Computed values

compound, symmetry, system, functional, remark, result, experiment
NV⁻ defect in 3C-SiC with germanium as the cap atom and an isotopic composition of 1.3% carbon-13 and 3.9% silicon-29, -, -, r²SCAN hyperfine tensors, -, nuclear memories per centre 0.712, -
Hg2CrO5 (mercury chromium oxide), P-1, -, DFT (r2SCAN), -, computed direct band gap 1.80 eV, -
LiMgFe4P4 (lithium magnesium iron phosphide), Cmmm, -, DFT (PBE), -, density 4.88 g/cc; ΔE vs. competing phases 19 meV atom⁻¹; atomization energy per atom 4.29 eV atom⁻¹; density of states at the Fermi energy 0.76 per eV per atom, -
white tin (elemental tin), -, -, DFT (r2SCAN), -, V/N 27.6 Å^3/atom, "volume = 27.06 Å³/atom (298 K, diffraction)"
Pd4PtSnP, Pmma, (211) surface, RPBE, -, "CH3 adsorption energy using the revised PBE functional of Hammer, Hansen and Nørskov 0.16 eV; E_ads(C) from RPBE 2.02 eV; DFT-RPBE adsorption energy of atomic carbon minus that of CH3 1.86 eV", -
ZnSmPO, P4/nmm, -, hybrid DFT (HSE06), 4f levels left out, computed bandgap energy 1.65 eV, -
CaLi2SiSe4, I-42m, -, DFT (r2SCAN), -, net magnetic moment μ 0.00 Bohr magnetons per atom, -
L12 Pt3Tm, -, (1 1 1) surface plane, RPBE, -, "E_ads(O) from RPBE 0.52 eV; CO adsorption energy using the revised PBE functional of Hammer, Hansen and Nørskov -1.62 eV; DFT-RPBE adsorption energy of atomic oxygen minus that of CO 2.14 eV", -
Y-Ni-Pb compound Y5Ni2Pb, I4/mcm, -, DFT (r2SCAN), -, computed bandgap energy 0.00 eV, -
CsTaNbS4 (cesium tantalum niobium sulfide), P21/m, -, DFT (r2SCAN), -, heat of formation -1.35 eV atom⁻¹, -
CsKGeO3, C2/m, -, DFT (r2SCAN), -, hydrogenic donor binding energy 138.74 meV; hydrogenic donor radius 6.7 angstrom; static dielectric constant for point-charge screening 8.8, -
cubic perovskite cesium strontium trifluoride, -, -, DFT (r2SCAN), -, heat of formation -3.67 eV atom⁻¹, -
KRbSi2H6, R-3m, -, "r²SCAN+U ΔSCF estimate, scaled to measurement", -, est. lowest Eu(II) 4f-to-5d transition energy in absorption 2.70 eV, -
Cu2GeI4, C2/m, -, optB86b-vdW, -, computed direct band gap 1.82 eV, -
InSe grown at 650 °C (anion share 1) with Cd at a doping level of 10^17.95 cm⁻³, -, -, r²SCAN, "in holes, at the solubility limit", log10 of the doping limit in cm⁻³ 17.44, -
Rb2CdHfO4 (rubidium cadmium hafnium oxide), P2/m, -, DD-r²SCANH with spin-orbit coupling, -, difference between the lowest direct and fundamental band gaps (E_dir − E_g) in DD-r2SCANH 0.53 eV, -
Li2CeP2 (lithium cerium phosphide), P-3m1, -, DFT (r2SCAN), -, computed bandgap energy 0.92 eV, -
Ba2BiSb2 (barium bismuth antimonide), Immm, -, DFT (PBE), -, density 6.44 g/cc; ΔE vs. competing phases -13 meV atom⁻¹; atomization energy per atom 3.19 eV atom⁻¹; density of states at the Fermi energy 0.46 per eV per atom, -
NaAs4O6Cl, P6/mmm, -, optB86b-vdW, -, net magnetic moment μ 0.00 Bohr magnetons per atom, -
Tl2ICl, P4/mmm, -, r²SCAN+rVV10, -, density 7.45 g/cc; ΔE vs. competing phases 21 meV atom⁻¹; atomization energy per atom 2.82 eV atom⁻¹, -
K-Rh-Pb compound KRhPb4, P4/nbm, -, DFT (PBE), -, net magnetic moment μ 0.00 Bohr magnetons per atom, -
LaGeSi, I41md, -, DFT (PBEsol), -, heat of formation -0.71 eV atom⁻¹, -
lithium chloride (LiCl), P4/nmm, -, optB86b-vdW, -, density 1.85 g/cc, LiCl (Fm-3m): density = 2.07 g/cm³ (theoretical density)
FeCoAlSi (iron cobalt aluminum silicide), F-43m, (2 1 0) surface plane, RPBE, -, E_ads(H) from RPBE -0.40 eV; E_ads(S) from RPBE -2.25 eV; RPBE adsorption energy difference E_ads(H) − E_ads(S) 1.85 eV, -
sodium yttrium chloride (Na3YCl6), R-3, -, r²SCAN+rVV10, -, V/N 26.4 Å^3/atom, "Na3YCl6 (P21/c): volume = 25.23 Å³/atom (293 K, diffraction)"
Ga2BaSiTe6, I422, (1 0 1) surface plane, r²SCAN+rVV10, -, γ_surf 0.37 J m-2, -
3R-tungsten(IV) selenide, -, -, optB86b-vdW, -, V/N 20.7 Å^3/atom, WSe2 (P63/mmc): volume = 20.26 Å³/atom (diffraction)
Li3AgCl4 (lithium silver chloride), P-43m, -, DFT (r2SCAN), -, heat of formation -1.69 eV atom⁻¹, -
Tl3TaTe4 (thallium tantalum telluride), I-43m, -, r²SCAN+rVV10, -, V/N 35.6 Å^3/atom, -
Ba3Cu6Sn2Sb4 (barium copper tin antimonide), I4/mmm, -, DFT (r2SCAN), -, net magnetic moment μ 0.00 Bohr magnetons per atom, -
ZrVP (zirconium vanadium phosphide), Pnma, (0 0 1) surface plane, DFT (r2SCAN), -, work function Φ 3.80 eV, -
MoSi2-type PdZr2, I4/mmm, (0 0 1) surface plane, r²SCAN+rVV10, -, work function Φ 4.37 eV, -